DFT results

Crystal; Symmetry; Theory; Remark; Result; experimental value
Li2(N2H4)(BH4)2; P212121; r2SCAN+rVV10; -; "highest phonon frequency 3475 cm-1; highest longitudinal phonon frequency at gamma 3475 cm-1; mean phonon frequency 1145 cm-1; Debye temperature of the mean phonon frequency 2196 K; widest phonon gap 917 cm-1; zero point energy 212.9 meV/atom"; -
tetragonal MoSnScO₆; P4₂nm, No. 102; r2SCAN+U; -; "highest phonon frequency 794 cm-1; mean phonon frequency 379 cm-1; Debye temperature of the mean phonon frequency 727 K; widest phonon gap 12 cm-1; zero point energy 70.5 meV/atom; isochoric specific heat at 298 K 0.471 J/(g K)"; -
triclinic V₄O₇F₅; P1, No. 1; r2SCAN+U; -; "highest phonon frequency 1051 cm-1; highest longitudinal phonon frequency at gamma 1050 cm-1; mean phonon frequency 384 cm-1; Debye temperature of the mean phonon frequency 737 K; widest phonon gap 84 cm-1; zero point energy 71.5 meV/atom"; -
Y2Cu(SO4)2(TeO3)2; P-1; DFT-r2SCAN; -; "highest phonon frequency 1247 cm-1; highest longitudinal phonon frequency at gamma 1247 cm-1; mean phonon frequency 427 cm-1; Debye temperature of the mean phonon frequency 819 K; widest phonon gap 218 cm-1; zero point energy 79.4 meV/atom"; -
tetragonal InHg₂AgS₄; I4̄2m, No. 121; r2SCAN+rVV10; may be too low, without LO-TO splitting; highest phonon frequency 325 cm-1; -
monoclinic AuZnF₆; P2₁/c, No. 14; DFT-r2SCAN; -; "highest phonon frequency 611 cm-1; highest longitudinal phonon frequency at gamma 604 cm-1; mean phonon frequency 261 cm-1; Debye temperature of the mean phonon frequency 501 K; widest phonon gap 66 cm-1; zero point energy 48.6 meV/atom"; -
BaCa3Te4; P63/mmc; r2SCAN+rVV10; -; "highest phonon frequency 219 cm-1; mean phonon frequency 115 cm-1; Debye temperature of the mean phonon frequency 220 K; widest phonon gap 0 cm-1; zero point energy 21.3 meV/atom; isochoric specific heat at 298 K 0.252 J/(g K)"; -
LaNi2P2; I4/mmm; DFT-r2SCAN; -; "highest phonon frequency 341 cm-1; mean phonon frequency 193 cm-1; Debye temperature of the mean phonon frequency 370 K; widest phonon gap 54 cm-1; zero point energy 35.9 meV/atom; isochoric specific heat at 298 K 0.360 J/(g K)"; Debye temperature = 426 K (ThCr2Si2-type body-centred tetragonal, ceramic, calorimetric, low-temperature heat capacity)
Ag4SiO4; P42/n; DFT-r2SCAN; -; "highest phonon frequency 920 cm-1; highest longitudinal phonon frequency at gamma 920 cm-1; mean phonon frequency 314 cm-1; Debye temperature of the mean phonon frequency 602 K; widest phonon gap 287 cm-1; zero point energy 58.4 meV/atom"; -
tetragonal PuOSe; P4/nmm, No. 129; DFT-r2SCAN; "has imaginary modes; may be too low, without LO-TO splitting"; highest phonon frequency 501 cm-1; -
ScRuSbO6; P42nm; DFT-r2SCAN; -; "highest phonon frequency 769 cm-1; mean phonon frequency 394 cm-1; Debye temperature of the mean phonon frequency 756 K; widest phonon gap 44 cm-1; zero point energy 73.3 meV/atom; isochoric specific heat at 298 K 0.452 J/(g K)"; -
WMoSe4; P-6m2; r2SCAN+rVV10; -; "highest phonon frequency 355 cm-1; highest longitudinal phonon frequency at gamma 355 cm-1; mean phonon frequency 197 cm-1; Debye temperature of the mean phonon frequency 379 K; widest phonon gap 0 cm-1; zero point energy 36.7 meV/atom"; -
YCuSnSe3; P21/m; DFT-r2SCAN; -; "highest phonon frequency 225 cm-1; highest longitudinal phonon frequency at gamma 225 cm-1; mean phonon frequency 121 cm-1; Debye temperature of the mean phonon frequency 232 K; widest phonon gap 0 cm-1; zero point energy 22.5 meV/atom"; -
tetragonal Ga₂BaTe₄; P4/nbm, No. 125; r2SCAN+rVV10; -; "highest phonon frequency 237 cm-1; highest longitudinal phonon frequency at gamma 237 cm-1; mean phonon frequency 113 cm-1; Debye temperature of the mean phonon frequency 217 K; widest phonon gap 27 cm-1; zero point energy 21.0 meV/atom"; -
Co2InSnO6; R3; r2SCAN+U; -; "highest phonon frequency 660 cm-1; mean phonon frequency 370 cm-1; Debye temperature of the mean phonon frequency 709 K; widest phonon gap 30 cm-1; zero point energy 68.8 meV/atom; isochoric specific heat at 298 K 0.421 J/(g K)"; -
C12H24INaO6; R-3; r2SCAN+rVV10; -; "highest phonon frequency 3118 cm-1; mean phonon frequency 1238 cm-1; Debye temperature of the mean phonon frequency 2374 K; widest phonon gap 1469 cm-1; zero point energy 230.2 meV/atom; isochoric specific heat at 298 K 0.879 J/(g K)"; -
rhombohedral FeSiP₃O₁₁; R3̄c, No. 167; r2SCAN+U; -; "highest phonon frequency 1327 cm-1; highest longitudinal phonon frequency at gamma 1327 cm-1; mean phonon frequency 546 cm-1; Debye temperature of the mean phonon frequency 1047 K; widest phonon gap 94 cm-1; zero point energy 101.5 meV/atom"; -
orthorhombic ruthenium monoboride; Immm, No. 71; DFT-r2SCAN; -; "highest phonon frequency 857 cm-1; mean phonon frequency 389 cm-1; Debye temperature of the mean phonon frequency 746 K; widest phonon gap 83 cm-1; zero point energy 72.3 meV/atom; isochoric specific heat at 298 K 0.329 J/(g K)"; -
cubic AlCu₇; Fm3̄m, No. 225; DFT-r2SCAN; -; "highest phonon frequency 319 cm-1; mean phonon frequency 179 cm-1; Debye temperature of the mean phonon frequency 342 K; widest phonon gap 51 cm-1; zero point energy 33.2 meV/atom; isochoric specific heat at 298 K 0.395 J/(g K)"; -
hexagonal AlSc₂; P6₃/mmc, No. 194; DFT-r2SCAN; -; "highest phonon frequency 314 cm-1; mean phonon frequency 191 cm-1; Debye temperature of the mean phonon frequency 367 K; widest phonon gap 29 cm-1; zero point energy 35.6 meV/atom; isochoric specific heat at 298 K 0.592 J/(g K)"; -
hexagonal CrNdGe₃; P6₃/mmc, No. 194; DFT-r2SCAN; may be too low, without LO-TO splitting; highest phonon frequency 290 cm-1; -
CaTe3O8; C2/c; DFT-r2SCAN; -; "highest phonon frequency 762 cm-1; highest longitudinal phonon frequency at gamma 762 cm-1; mean phonon frequency 360 cm-1; Debye temperature of the mean phonon frequency 690 K; widest phonon gap 0 cm-1; zero point energy 66.9 meV/atom"; -
trigonal Pd₂MnO₆; P3̄1m, No. 162; r2SCAN+rVV10; -; "highest phonon frequency 631 cm-1; highest longitudinal phonon frequency at gamma 631 cm-1; mean phonon frequency 426 cm-1; Debye temperature of the mean phonon frequency 817 K; widest phonon gap 37 cm-1; zero point energy 79.2 meV/atom"; -
Tutton salt Tl₂Ni(SO₄)₂·6H₂O; -; r2SCAN+U; -; "highest phonon frequency 3524 cm-1; highest longitudinal phonon frequency at gamma 3524 cm-1; mean phonon frequency 918 cm-1; Debye temperature of the mean phonon frequency 1760 K; widest phonon gap 1632 cm-1; zero point energy 170.7 meV/atom"; -